Simulation summary

- Ga3AlAu4Zr4 in P-43m: LDA calculated bandgap 0.56 eV
- Pt2IBr2Cl3 in Cc: B1WC calculated bandgap 1.81 eV
- Li2FrAs(0 1 0) surface in Pmmn, 14.1 Å thick film: HISS calculated bandgap 1.27 eV
- NiLaAs2 in P4/nmm: WC calculated bandgap 0.00 eV
- Nb2HfGe in Cmcm: PBEsol calculated bandgap 0.00 eV
- ilmenite-type MgGeO3(10-11) surface in R-3, 4.1 Å thick film: TASK calculated bandgap 4.81 eV [expt.: bulk MgGeO3 (Pbca): optical gap 5.68 eV (polycrystal, 295 K, diffuse reflectance)]
- SrTeSe in Cc: HSEsol calculated bandgap 1.09 eV
- SrB2C2(1 0 0) surface in P4/mbm, 13.5 Å thick film: HSE06 calculated bandgap 0.47 eV
- KBr3 in P-1, (001) surface, 14.0 Å film: HSE06 calculated bandgap 2.94 eV
- SrZn in Pnma, (001) surface, 15.5 Å film: r2SCAN-L calculated bandgap 0.00 eV
- Rh3Ir(1 1 1) surface in Pm-3m, 10.9 Å thick film: LDA calculated bandgap 0.00 eV
- MgZnSi2O6 in C2/c, (001) surface, 9.9 Å film: HSE12 calculated bandgap 4.76 eV
- Sr2Ca2Bi2S in I4/mmm, (100) surface, 5.2 Å film: PBEsol calculated bandgap 1.11 eV
- AuPd2Fe(1 1 0) surface in P4/mmm, 3.9 Å thick film: HSE06 calculated bandgap 0.00 eV
- HfNi3Zn2 in P-3m1: HSE06 calculated bandgap 0.00 eV
- MoRbPO5Cl(1 0 0) surface in P4/nmm, 9.7 Å thick film: HSE06 calculated bandgap 2.59 eV
- Nb4TaSi3 in I4/mcm: r2SCAN+SOC calculated bandgap 0.00 eV
- InFeZr2(1 1 0) surface in P4/mmm, 11.1 Å thick film: PBEsol calculated bandgap 0.00 eV
- Hf4Se, (100) film, about 8 Å thick, with Sn for the outermost Hf: HSE12s calculated bandgap 0.00 eV
- Mo3Ta3C4(1 1 0) surface in P4mm, 6.6 Å thick film: HSE06 calculated bandgap 0.00 eV
- Mg4NiCu2 in R-3m, (0001) surface, 7.0 Å film: HSE06 calculated bandgap 0.00 eV
- FeMn3B2C2 in Pm: r2SCAN+SOC calculated bandgap 0.00 eV
- chalcopyrite InAgSe2(1 1 0) surface in I-42d, 6.4 Å thick film: HSE06 calculated bandgap 2.28 eV [expt.: bulk InAgSe2 (chalcopyrite, I-42d): band gap 1.24 eV]
- AlTlSe2 in I4/mcm: HSE06 calculated bandgap 1.10 eV
- Pd3Fe(11-20) surface in R-3m, 5.4 Å thick film: HSE06 calculated bandgap 0.00 eV [expt.: bulk Pd3Fe (Pm-3m): band gap 0 eV (a metal, no gap)]
- Sn2Ge3STe4 in Cm: HSE06 calculated bandgap 0.80 eV
- AgCu3Au4Sn4 in C2/m: PBEsol calculated bandgap 0.00 eV
- ZnCd2Mg2S3Se2 in Cm: LDA calculated bandgap 1.28 eV
- TaFeSr2O6, (010) film, thickness ≈ 11 Å, S substituted for the outermost O: HSE06 (remark: doubtful: the result may owe much to the strain of another method's geometry) calculated bandgap 0.82 eV
- Sn2AuPdLa in P2_1/m: EV93 calculated bandgap 0.00 eV
- MgHN(1 1 0) surface in Ama2, 3.5 Å thick film: HISS calculated bandgap 3.70 eV
- Ru5Hf4Y(1 0 1) surface in P4/mmm, 12.7 Å thick film: HSE06 calculated bandgap 0.00 eV